Computed values

α-aluminum(III) oxide; HSE; calculated band-gap energy: 8.2 eV; vs experimental value: band gap 8.7 eV (hR10, ceramic, >99% purity)
InSiTe3 in P-31m, start: r²SCAN; GW (G₀W₀@r2SCAN); calculated band-gap energy: 1.1 eV
tetragonal BaPr2PdO5 in P4/mbm, #127; HSE (remark: 4f levels left out); calculated band-gap energy: 4.1 eV
Pt5CdAs in P4/mmm; r²SCAN; calculated band-gap energy: 0.0 eV
Zn8Ga15Ge8SbN32 in I-4; r2SCANh; calculated band-gap energy: 1.1 eV
triclinic Pb4TiO10 in P-1, #2; HSE; calculated band-gap energy: 1.3 eV
rhombohedral Zn5TeSe4 in R3m, #160; G0W0 with spin-orbit coupling; calculated band-gap energy: 1.5 eV
orthorhombic Y2Ag5 in Ibam, #72; r²SCAN; calculated band-gap energy: 0.0 eV
triclinic Sc2S5O13 in P-1, #2; HSE; calculated band-gap energy: 3.3 eV
K2La2Ti3O10 in I4/mmm; r²SCAN; calculated band-gap energy: 2.5 eV; vs experimental value: band gap 3.58 eV (powder)
hexagonal Zr4SiC3 in P63/mmc, #194; r²SCAN; calculated band-gap energy: 0.0 eV
trigonal EuGeBr in P-3m1, #164; HSE; calculated band-gap energy: 0.0 eV
orthorhombic Tb3GaO6 in Cmc21, #36; HSE (remark: 4f levels left out); calculated band-gap energy: 5.3 eV
monoclinic Sn3WO6 in C2/c, #15; HSE; calculated band-gap energy: 2.7 eV
Ga16MoTe7Se32 in I4/m; HSEsol; calculated band-gap energy: 2.6 eV
monoclinic CaAl2H8 in P21/c, #14; HSE; calculated band-gap energy: 4.2 eV
orthorhombic Nd6P4Te in Cmcm, #63; r²SCAN (remark: 4f levels left out); calculated band-gap energy: 0.0 eV
triclinic HfZr15O32 in P1, #1; G0W0 with spin-orbit coupling; calculated band-gap energy: 5.6 eV
orthorhombic Tl2HgTe2 in Pbam, #55; r2SCANh; calculated band-gap energy: 0.6 eV
orthorhombic IrCuAl2 in Cmme, #67; r2SCAN+rVV10; calculated band-gap energy: 0.0 eV
triclinic Zn4Sn3MoP16O48 in P1, #1; HSE; calculated band-gap energy: 3.4 eV
triclinic Al24VB7N32 in P1, #1; HSE; calculated band-gap energy: 3.1 eV
monoclinic SrLaTa2O3N3 in Pc, #7; HSE; calculated band-gap energy: 2.1 eV
AgHg2InS4 in I-42m; G0W0 with spin-orbit coupling; calculated band-gap energy: 0.7 eV
monoclinic AgSbBr4 in P2/c, #13; r2SCAN+rVV10; calculated band-gap energy: 2.5 eV
rhombohedral Cs2TiW3O12 in R-3m, #166; HSE; calculated band-gap energy: 3.9 eV; vs experimental value: CsTi0.5W1.5O6 (alloy, Fd-3m): band gap 3.5 eV (diffuse reflectance)
monoclinic NaBi5Ta4O18 in Cm, #8; HSE; calculated band-gap energy: 4.1 eV
perovskite InCrO3; HSE; calculated band-gap energy: 3.1 eV
monoclinic Sr2Hf3S8 in C2/m, #12; HSE06 with spin-orbit coupling; calculated band-gap energy: 2.6 eV
tetragonal Ga2SbP in I-42d, #122; HSE; calculated band-gap energy: 1.6 eV
Mo2SeS3 in P63/mmc; DD-RSH-CAM with spin-orbit coupling; calculated band-gap energy: 1.4 eV; vs experimental value: Mo2SeS3 (alloy, P63/mmc): optical gap 1.79 eV (1 layer, photoluminescence)
orthorhombic lithium magnesium nitride; HSE; calculated band-gap energy: 3.5 eV; vs experimental value: LiMgN (alloy, Fm-3m): band gap 3.3 eV